Crystal; Symmetry; Case; Method; Result; observed
W; Im-3m; -; PBEsol with spin–orbit coupling; "plasma energy 7.0 eV; root mean square Fermi speed 0.89 ×10⁶ m/s; states of both spins at Fermi level 0.38 per eV per atom; electron phonon coupling lambda 0.24; transport electron phonon coupling 0.24; phonon energy below which half of the transport coupling lies 20 meV"; plasma energy = 6.2 eV (295 K, Drude fit), electron–phonon coupling constant = 0.25 (bcc)
osmium diantimonide; Pnnm; at 300 K; r²SCAN; "cubic forces at classical thermal displacements percent of harmonic 13; four phonon percent of heat carrying phonons scattering 6; tunnelling percent of conductivity 0.00"; -